Benchmark for ZnPbF6 (R-3)

### Lattice constant a
| source | value | notes |
|---|---|---|
| measured | 5.21 Å | LiSbF6 type, 298 K |
| DFT (r2SCAN) | 5.172 Å | calculated |
| DFT-PBEsol | 5.275 Å | calculated |

### Lattice constant c
| source | value | notes |
|---|---|---|
| measured | 14.15 Å | LiSbF6 type, 298 K |
| hybrid DFT (HSE06) | 14.19 Å | calculated |
| DFT-PBEsol | 14.24 Å | calculated |
| DFT (r2SCAN) | 14.32 Å | calculated |

### Volume
| source | value | notes |
|---|---|---|
| measured | 13.86 Å³/atom | diffraction |
| PET-MAD-S 1.6 (machine-learned potential) | 13.86 Å³/atom | calculated |
| AM05 | 14.04 Å³/atom | calculated |
| SevenNet-l3i5 (machine-learned potential) | 15.23 Å³/atom | calculated |
| r2SCAN+rVV10 | 13.21 Å³/atom | calculated |
| MACE-MPA-0 (machine-learned potential) | 15.49 Å³/atom | calculated |
| DFT-PBE | 15.41 Å³/atom | calculated |
| optB88-vdW | 13.63 Å³/atom | calculated |
| r2SCAN+U | 13.81 Å³/atom | calculated |
| hybrid DFT (HSE06) | 15.12 Å³/atom | calculated |
| DFT (LDA) | 12.51 Å³/atom | calculated |
| r2SCAN+SOC | 13.8 Å³/atom | calculated |
| DFT-PBEsol | 14.3 Å³/atom | calculated |
| optPBE-vdW | 14.17 Å³/atom | calculated |
| DFT (r2SCAN) | 13.82 Å³/atom | calculated |